[PBEsol+DMFT] NbW in Fd-3m, (111) surface, 7.4 Å film: calculated electronic band gap = 0.00 eV
[r²SCAN+D3(BJ)] α-TiCl3 in R-3, sheet, 2 layers (remark: doubtful: the cells may be in different spin or electronic states, so their differences needn't come from the stated change): calculated electronic band gap = 0.56 eV
[hybrid DFT (HSE06)] CaBi₂O₄ in R3̄m, #166: calculated electronic band gap = 3.21 eV
[DFT (r2SCAN)] CaAuZn₃ in Cmcm, #63, (110) surface, film thickness 10.2 Å: calculated electronic band gap = 0.00 eV
[HSE06+D3(BJ)] PdZrWSe₆ in Cm, #8, atomically thin sheet, N = 2 layers: calculated electronic band gap = 0.00 eV
[hybrid DFT (HSE06)] CrPd₃Cu₃ in P6₃/m, #176, (0001) surface, film thickness 6.6 Å (remark: not the ground state): calculated electronic band gap = 0.00 eV
[HISS] BaAlSnH, slab cut parallel to the (112̄0) plane, ca. 11 Å thick, in the ordered crystal's own setting, outermost H sites occupied by F: calculated electronic band gap = 0.91 eV
[DFT (PBEsol)] Zr₄Ag₃Pd₅Sn₄ in P4̄3m, #215: calculated electronic band gap = 0.00 eV
[r²SCAN+rVV10] Sn2Ge3SeTe4 in R3m, (11-20) surface, 8.7 Å film: calculated electronic band gap = 0.91 eV
[hybrid DFT (HSE06)] Zr₄Ga₂BC in P2/m, #10: calculated electronic band gap = 0.00 eV
[r²SCAN+rVV10] CoAuIn₃ in P3m1, #156, (112̄0) surface, film thickness 9.0 Å: calculated electronic band gap = 0.00 eV
[HISS] ordered CdS₀.₇₅Se₀.₂₅ in Pmn2₁, #31, (010) surface, film thickness 14.4 Å: calculated electronic band gap = 2.54 eV
[evGW@r²SCAN] ordered Ba₀.₅Sr₀.₅WO₄ in I4̄, #82: calculated electronic band gap = 7.66 eV
[DFT (r2SCAN)] Hf₂TiVN₄ in R3̄m, #166, (112̄0) surface, film thickness 7.7 Å: calculated electronic band gap = 0.00 eV
[r²SCAN+rVV10] delafossite silver aluminium oxide in R3̄m, #166: calculated electronic band gap = 1.84 eV; vs experiment: band gap = 3.2 eV (3-layer polytype, powder, diffuse reflectance)
[hybrid DFT (HSE06)] Ga₃AlBAs₅ in Imm2, #44, (100) surface, film thickness 3.8 Å: calculated electronic band gap = 1.98 eV